| crystal | space group | case | method | remark | result | measured |
|---|---|---|---|---|---|---|
| MoTiSi2 | Pmc21, #26 | +2.25% biaxial strain in the (100) plane | PBE | - | density of states within about 0.2 eV of the Fermi level 0.824 states/eV per atom; energy relative to the unstrained cell 9.059 meV/atom; mean in-plane stress, positive in tension 3.711 GPa | - |
| VWS2Se2 | P-6m2, #187 | - | PBE+D3(BJ) | - | density of states within about 0.2 eV of the Fermi level 0.423 states/eV per atom; spin polarisation near the Fermi level -43.50 %; largest spin moment on one atom 0.669 μB | - |
| Ta5TiN3 | Cm | - | WC | - | density of states within about 0.2 eV of the Fermi level 0.312 states/eV per atom | - |
| CdTe | P63/mmc, #194 | - | LDA | doubtful | density of states within about 0.2 eV of the Fermi level 0.210 states/eV per atom | - |
| Al5CuAg4 | P-6m2, #187 | - | AM05 | - | density of states within about 0.2 eV of the Fermi level 0.255 states/eV per atom | - |
| Bi2AlFeO6 | Cm | on the lattice of Bi2RuFeO6 | WC | doubtful | density of states within about 0.2 eV of the Fermi level 0.180 states/eV per atom; spin polarisation near the Fermi level -62.72 % | - |
| Al2NAs | P3m1 | on the lattice of Ga2NAs | vdW-DF | - | density of states within about 0.2 eV of the Fermi level 0.118 states/eV per atom | - |
| CuSnO2 | - | ultrathin sheet, +2.4% uniaxial strain in its plane, at right angles to a shortest lattice vector | PBE | doubtful | density of states within about 0.2 eV of the Fermi level 0.304 states/eV per atom; energy relative to the unstrained cell 3.006 meV/atom | - |
| ordered Hf0.5Ti0.5N | Pmmn, #59 | - | PBEsol | - | density of states within about 0.2 eV of the Fermi level 0.366 states/eV per atom | - |
| ZrSeTe | - | sheet, -0.8% uniaxial strain in its plane, at right angles to a shortest lattice vector | PBE | - | density of states within about 0.2 eV of the Fermi level 0.280 states/eV per atom | - |
| ordered Si0.5Ge0.25Sn0.25 | P3m1, #156 | - | rVV10 | - | density of states within about 0.2 eV of the Fermi level 0.249 states/eV per atom | - |
| PtTe2 | P-3m1, #164 | - | PBE+D3(BJ) | - | density of states within about 0.2 eV of the Fermi level 0.417 states/eV per atom | - |
| γ′-Ni3Al | Pm-3m | +2.4% uniaxial strain along [001] | optB88-vdW | - | density of states within about 0.2 eV of the Fermi level 0.909 states/eV per atom; mean Fermi velocity 2.393 10⁵ m/s; spin polarisation near the Fermi level -38.19 %; largest spin moment on one atom 0.229 μB | unstrained Ni3Al (cubic Cu3Au type (L1_2), Pm-3m): ordered moment 0.075 μB (for Ni, magnetisation) |
| B2 RhY | Pm-3m, #221 | - | WC | doubtful | density of states within about 0.2 eV of the Fermi level 0.560 states/eV per atom; mean Fermi velocity 4.792 10⁵ m/s | - |
| Sn2In3Pd3 | R3m, #160 | at 2 GPa | PBE | - | density of states within about 0.2 eV of the Fermi level 0.395 states/eV per atom | - |
| InIrLi2 | F-43m, #216 | at 5 GPa | LDA | - | density of states within about 0.2 eV of the Fermi level 0.292 states/eV per atom; mean Fermi velocity 8.433 10⁵ m/s | - |
| YBaAs | I4/mmm, #139 | - | PBE | - | density of states within about 0.2 eV of the Fermi level 1.031 states/eV per atom | - |
| Sn4Cu | Ccce, #68 | -1% uniaxial strain along [010] | PBE+SOC | - | density of states within about 0.2 eV of the Fermi level 0.437 states/eV per atom | - |
| FeCoPtNi | Pmmm | +2.4% biaxial strain in the (010) plane, other dimensions held | PBEsol | - | density of states within about 0.2 eV of the Fermi level 0.760 states/eV per atom; mean Fermi velocity 3.530 10⁵ m/s; spin polarisation near the Fermi level -48.84 %; largest spin moment on one atom 2.907 μB; energy relative to the unstrained cell 20.09 meV/atom; mean in-plane stress, positive in tension 10.73 GPa | - |
| Zr5C2N3 | C2/m | -0.75% uniaxial strain along [100] | r2SCAN | - | density of states within about 0.2 eV of the Fermi level 0.264 states/eV per atom; energy relative to the unstrained cell 1.003 meV/atom; uniaxial stress, positive in tension -3.331 GPa | - |
| NiCrBr6 | - | ultrathin sheet | PBE | - | density of states within about 0.2 eV of the Fermi level 0.787 states/eV per atom; spin polarisation near the Fermi level -72.20 %; largest spin moment on one atom 2.917 μB | - |
| Co2Ir2GeSi3 | Pm | on the lattice of Co2Ni2GeSi3 | PBEsol | - | density of states within about 0.2 eV of the Fermi level 0.509 states/eV per atom | - |
| NiPt2TiSi4 | Pm, #6 | +2.25% uniaxial strain along [010], other dimensions held | PBE | - | density of states within about 0.2 eV of the Fermi level 0.575 states/eV per atom; energy relative to the unstrained cell 4.237 meV/atom; uniaxial stress, positive in tension 3.953 GPa | - |
| RhRu | P3m1, #156 | - | r2SCAN+rVV10 | - | density of states within about 0.2 eV of the Fermi level 1.033 states/eV per atom | - |